Na2CO3 (P63/mcm) / DD-PBE0 / computed band gap 9.00 eV
Mg3HgSe2Te2 (P3m1), on the lattice of Cd3HgSe2Te2 / PET-OMat-S (machine-learned potential) / lowest optical-branch frequency at the BZ center (negative for an imaginary mode) 25.52 1/cm
Ca2AgY (P4mm) / DFT-PBEsol / lowest optical-branch frequency at the BZ center (negative for an imaginary mode) 87.27 1/cm / ab-plane electron-phonon resistivity at 300 K 52.21 μΩ-cm / 300 K lattice-scattering resistivity along c 37.65 μΩ-cm / electron-phonon coupling constant λ 0.266 / 300 K electron mean free path 5.044 nm
SrMgSF2 (P4mm) / mTASK (remark: doubtful) / orientationally averaged effective hole mass (harmonic average) 1.049 m_0
CeSH (P63/mmc) / MVS / density of states within about 0.2 eV of the Fermi energy 1.567 states/eV per atom / degree of spin polarisation around EF 97.86 % / maximum spin magnetic moment on a single atom 1.041 μB
Ti4CoIrAl4 (P-1) / DFT-PBEsol (remark: doubtful: it relaxed to a cell whose proportions differ from the given one's by over 8%) / energy of mixing ΔE_mix (reference states: Ti2CoAl2 and Ti2IrAl2, both in space group C2/m) 1.388 meV atom⁻¹ / Poisson's ratio (Hill) 0.304 / polycrystalline longitudinal elastic wave velocity vl 5.972 km/s / vt (polycrystal) 3.167 km/s / Debye temperature ΘD from the average sound velocity 429.8 K
Ti3N2 (R-3m), on the lattice of Hf3N2 / DFT (LDA) / density of states within about 0.2 eV of the Fermi energy 0.645 states/eV per atom
full-Heusler TaFe2Al, at 4 GPa / DFT-r2SCAN / computed direct band gap 0.765 eV
Na2PbCl4 (Cmmm) / DD-RSH-CAM / computed band gap 6.13 eV
ScW (P4/nmm) / DFT-PBEsol / computed band gap 0.00 eV
HfGe (P63/mmc) / DFT-HSE06 / density of states within about 0.2 eV of the Fermi energy 0.091 states/eV per atom
ZrPtAg (I4mm) / DFT-HSE06 / formation energy per atom -0.75 eV/atom
Sc3Ir2Tl (P4/mmm) / DFT-r2SCAN / average volume per atom 18.9 Å³/atom
CsGaTe2 (P-1) / DFT-PBEsol (remark: without LO-TO splitting) / highest Γ-point phonon frequency 229 1/cm
rutile-type IrO2, +3% uniaxial strain along [001], other dimensions held / optB88-vdW / density of states within about 0.2 eV of the Fermi energy 0.540 states/eV per atom / total energy per atom referenced to zero strain 17.59 meV atom⁻¹ / tension-positive uniaxial stress 17.25 GPa
VNIBr3 (P-1) / HSE06+D3(BJ) / formation energy per atom -0.66 eV/atom
Sn2AlTaO6 (R-3) / DFT-PBEsol / density 7.612 g/cm3 / average distance from each atom to its closest neighbor 2.060 Å / lattice parameter a 5.523 Å / lattice parameter c 13.41 Å / avg. NN distance at the Sn site (12 neighbors) 2.759 Å
Fe9AlZn2 (P-3m1) / DFT-r2SCAN / computed band gap 0.00 eV
GaAlNP (P-4m2) / DFT-r2SCAN / average volume per atom 15.1 Å³/atom
FrLuSe2 (R-3m), +1.6% biaxial strain in the (10-10) plane / DFT-PBEsol / average volume per atom 31.4 Å³/atom
Ba3SrO4 (Cmmm) / DFT-PBEsol (remark: without LO-TO splitting) / highest Γ-point phonon frequency 409 1/cm
Ta2O5 (Cmmm), started as Cmmm / SevenNet-0+D3(BJ) (machine-learned potential) / formation energy per atom -2.87 eV/atom; vs experimental value: Ta2O5 (phase not stated): formation enthalpy = -489 kcal/mol (298 K)
Ca4Al6O13 (I-43m) / TM / average volume per atom 14.9 Å³/atom; vs experimental value: volume = 15.12 Å³/atom (diffraction)
Ru2NiPtO8 (Immm) / DFT-PBEsol / polycrystalline longitudinal elastic wave velocity vl 6.657 km/s / vt (polycrystal) 3.328 km/s / Debye temperature ΘD from the average sound velocity 513.3 K